Simulation summary

Formula; Symmetry; System; experiment; Theory; Remark; Result
Co2Ag2Rh3; Cm, #8; at the lattice parameters of Co2Ag2Cu3; -; HSE06; -; calculated E_gap 0.0 eV
Co2NiPd3; P3m1, #156; -; -; PBEsol; -; "D_calc 10.78 g/cm3; ⟨d_NN⟩ 2.524 Å; a 2.645 Å; lattice constant c 12.60 Å; ⟨d⟩ from the Pd site to its 12 NNs 2.656 Å"
HgGeBi2; I-42d; +0.8% uniaxial strain along [110]; -; r2SCAN; -; "a 6.665 Å; lattice constant c 12.67 Å; D_calc 8.157 g/cm3; ⟨d_NN⟩ 2.804 Å; minimum first-shell distance around Ge 2.770 Å; longest Ge bond length in the first coordination shell 2.773 Å"
MnPt5; Cmmm, #65; -; -; mBEEF; -; "density of states N(E) averaged over approximately E_F ± 0.2 eV 0.830 states/eV per atom; near-E_F spin polarization 14.40 %; largest single-site spin moment (m_max) 4.094 μB"
Hg4ZnSeTe4; I-4m2, #119; -; -; PBEsol; -; bulk modulus K 45 GPa
Li10SnP2S12; P42mc; -; -; HSE12s; -; calculated E_gap 3.2 eV
AgZn5; I4/mcm, #140; -; -; HSEsol; -; average volume per atom 16 A^3/atom
RuFe2ZnC; P4/mmm; +3.6% uniaxial strain along [001], other dimensions held; -; mBEEF; -; net magnetic moment μ 0.8 Bohr magnetons per atom
HgZn2SeTe2; C222; -; -; PBEsol; -; calculated E_gap 0.0 eV
PdHgIn4; P4/mmm, #123; at the lattice parameters of PdZnIn4; -; PBEsol; -; "elastic tensor component C33 117.0 GPa; elastic tensor component C44 32.05 GPa; ν_H 0.372; v_L (polycrystal) 3.634 km s⁻¹; transverse elastic wave velocity in the polycrystal 1.642 km s⁻¹; elastic Debye temperature θ_D 196.7 K"
LiCaFeO3; C2, #5; -; -; r2SCAN; -; ⟨d⟩ from the Ca site to its 6 NNs 2.322 Å
AcInOSe2; P4/nmm, #129; -; -; r2SCAN; -; average volume per atom 24 A^3/atom
InBiS2; R-3m, #166; +2.4% biaxial strain in (0001), no Poisson relaxation; -; MACE-MPA-0 (machine-learned potential); -; "strain energy 13.72 meV/atom; mean in-plane stress (negative in compression) 3.325 GPa"
C5H3I2N; Fmm2, #42; -; -; r²SCAN+D4; doubtful; CBM effective mass 0.93 m_e
NbAs2; C2/m; -1.2% biaxial strain in the (001) plane; unstrained NbAs2 (C2/m): volume 18.01 Å³/atom (295 K, diffraction); PET-OMat-S (machine-learned potential); -; average volume per atom 18 A^3/atom
In3TiSn2O6; C2/c, #15; -; -; HISS; -; net magnetic moment μ 0.1 Bohr magnetons per atom
Mn2AgSnTe4; I-42m, #121; -; -; PBEsol+DMFT; -; "largest long-lived d-shell local moment in the paramagnetic state 4.228 μB; max. d-shell μ_inst 4.285 μB"
Cr4Cu2CN; Pmm2, #25; uniaxially strained by +1.5% along [001]; -; PBEsol; doubtful; "a 2.701 Å; unit-cell parameter b 3.860 Å; lattice constant c 7.857 Å; D_calc 7.320 g/cm3; ⟨d_NN⟩ 2.043 Å; minimum first-shell distance around C 1.877 Å"
antiperovskite La3InN; Pm-3m; +4.5% biaxial strain in the (001) plane, other dimensions held; -; PBEsol; without LO-TO splitting; highest optical phonon frequency at Γ 306 cm^-1
Sr2CrTaO6; I4/m; -; -; r2SCAN; not the ground state; net magnetic moment μ 0.3 Bohr magnetons per atom
CoPtNi2Si4; Amm2, #38; Amm2 site ordering, fraction of unlike pairs = 60%; -; HSE06; -; calculated E_gap 0.0 eV
Y3Ni2Ag3; P-62m, #189; -; -; LDA; -; density of states N(E) averaged over approximately E_F ± 0.2 eV 0.717 states/eV per atom
Nb3V3Fe2; Fmmm, #69; Fmmm site ordering, fraction of unlike pairs = 75%; -; SCAN+rVV10; doubtful: it includes the strain energy of another functional's geometry; formation energy from the elements 0.1 eV per atom
Ti2S3Te; P3m1, #156; -; -; rVV10; without LO-TO splitting; highest optical phonon frequency at Γ 356 cm^-1